Computed values

(100)-oriented tetragonal MgZnO2 surface [P4/nmm], thickness t = 7.5 Å
functional: HSE06 hybrid DFT
calculated E_g^dir: 2.114 eV
measured: MgZnO2 (alloy, P63mc): band gap = 4.5 eV (film)

NaAg3ZrSe4 [P-43m]
functional: Hartree-Fock
arithmetic mean of the Voigt and Reuss shear moduli: 5.89 GPa
polycrystalline Young's modulus (Hill): 15.57 GPa
elastic stiffness coefficient c11: 30.93 GPa
elastic stiffness coefficient c12: 6.44 GPa
elastic stiffness coefficient c44: 3.43 GPa
ν_H: 0.322

tetragonal Cr4Ga [I4/m]
functional: SevenNet-l3i5 (machine-learned potential)
elastic stiffness coefficient c44: 34.33 GPa
ν_H: 0.397
polycrystalline P-wave velocity: 5.436 km/s
v_t (polycrystal): 2.252 km/s
θ_D^el: 328.4 K

(101)-oriented tetragonal HfTi2Al4 surface [I4/mmm], thickness t = 12.4 Å
functional: SOGGA
surface energy: 2.03 J/m²